First-principles data

Task: estimate the DFT-r2SCAN result for Pd₄PtSnP (space group P4/mmm).
Answer: ρ_calc 11.66 g cm⁻³, energy above the lowest-energy combination of other phases -3 meV atom⁻¹, cohesive energy (E_coh) 4.64 eV atom⁻¹ and DOS at EF 0.43 per eV per atom

Q: What does DFT-r2SCAN give for HfO2: monoclinic HfO2 with 1 Ag, 1 F and 1 H added, in charge state +2, structure 614fd1?
A: The net change in energy since the start is -0.11 eV.

Q: What does RPBE give for the EuAg₅Cd (110) surface (space group I-4m2)?
A: The RPBE-calculated hydrogen adsorption energy ΔE_H* is 0.03 eV.

Q: What does r²SCAN+rVV10 give for the AcSBr (0001) surface (space group R-3m)?
A: The ionization potential is 6.50 eV.

Q: What does PBE+U give for MnO on CaO-covered Mo(100)?
A: The electronic work function φ is 2.63 eV, the ordering energy ΔE is 13.1 meV, the film force per unit width is -6.27 N/m and the separation work is 1.58 J/m^2.

Task: estimate the DFT-PBE result for the (310) surface of RhBe (space group Pm-3m).
Answer: work function 4.49 eV

Q: What does DFT-HSE06 give for LaGaBr₄Cl₂ (space group P2)?
A: The theoretical Eg (direct) is 4.83 eV, the ρ_calc is 3.37 g cm⁻³ and the energy above the lowest-energy combination of other phases is 86 meV atom⁻¹.

Task: estimate the DFT-r2SCAN result for RhPdSi₂ (space group P2₁/m).
Answer: formation energy -0.70 eV atom⁻¹

Task: estimate the DFT-r2SCAN result for CuTa₃O₈ (space group C2/c).
Answer: formation energy -2.73 eV atom⁻¹

Q: What does DFT-PBE give for CsRu₂As₂ (space group I4/mmm)?
A: The ρ_calc is 6.49 g cm⁻³, the cohesive energy (E_coh) is 4.42 eV atom⁻¹ and the DOS at EF is 0.60 per eV per atom.

Task: estimate the PBE result for Cu₃Ga/Cu(111) under −1% strain at 150 °C and 10000 Pa.
Answer: minimum site-exchange energy with the second layer 0.35 eV, energy barrier for O + H 0.96 eV and log10(cleaning time/s) 3.45

Q: What does DFT-r2SCAN give for LiMgPtSn (space group F-43m)?
A: The volume is 16.7 Å^3/atom.
When LiMgPtSn (F-43m) is measured, the volume is 16.36 Å³/atom (diffraction).

Q: What does DFT-r2SCAN give for the LiRh₆As₄ (10-10) surface (space group P-6m2)?
A: The surface energy is 1.36 J/m^2.

Task: estimate the DFT-PBEsol result for Na2CaCl4 (space group Pbam).
Answer: theoretical E_gap 5.07 eV

Q: What does DFT-r2SCAN give for the LiScRuGe (110) surface (space group F-43m)?
A: The surface energy is 1.02 J/m^2.

Task: estimate the RPBE result for the ZrBi (010) surface (space group Cmcm).
Answer: RPBE-calculated hydrogen adsorption energy ΔE_H* -0.77 eV

Q: What does DFT-r2SCAN give for YGa (space group Pm-3m)?
A: The ρ_calc is 5.81 g cm⁻³, the cohesive energy (E_coh) is 4.13 eV atom⁻¹ and the DOS at EF is 0.38 per eV per atom.

Task: estimate the the study of a defect (r²SCAN, against HSE06's band edges) result for hydrogen in an interstitial position (Hᵢ) in HfSnGeO₆ (space group P312).
Answer: ΔEf of the defect at midgap under optimal growth conditions for its formation 0.15 eV and formation energy of H_i⁺ at the VBM relative to H₂ gas -2.55 eV

Q: What does rev-vdW-DF2 give for K2CdBr2F2 (space group I4/mmm)?
A: The total magnetic moment per atom is 0.00 μB/atom.

Q: What does DFT-PBE give for the LaRe₂ (110) surface (space group Fd-3m)?
A: The work function is 3.29 eV.

Task: estimate the PBE result for Pd/Au(111), 200 °C.
Answer: εd − EF -1.54 eV, minimum site-exchange energy with the second layer -0.50 eV, metal–CO stretching wavenumber at the top site 443 cm⁻¹ and desorption temperature (Td) 685 K

Task: estimate the DFT-r2SCAN result for Pd₆As₂P (space group I4/mmm).
Answer: formation energy -0.35 eV atom⁻¹

Task: estimate the DFT-PBE result for the Si(O)(O)–CH₂–Si dimer with H (left) and CH₃ (right) terminations.
Answer: destabilization energy from strain and crowding 1.24 eV per dimer and ionization potential (IP) 3.93 eV

Task: estimate the DFT-r2SCAN result for Br|Si3|CH3 with 10×10¹² electrons per cm².
Answer: bandgap Stark shift 23 meV, V_gate 0.806 V and capacitance-equivalent thickness (CET) 1.48 nm